First-principles data

PBEsol run on tetragonal MoPd3 (I4/mmm), on the lattice of NbPd3 finished: average nearest-neighbour interatomic distance = 2.742 Å, average of the 12 shortest interatomic distances from the Mo site = 2.767 Å
PBE run on cubic Li2O (Fm-3m) (remark: without LO-TO splitting) finished: ω_max(Γ) = 523 cm^-1; vs expt.: highest zone-centre phonon 520 cm⁻¹ (antifluorite, powder, Raman spectroscopy)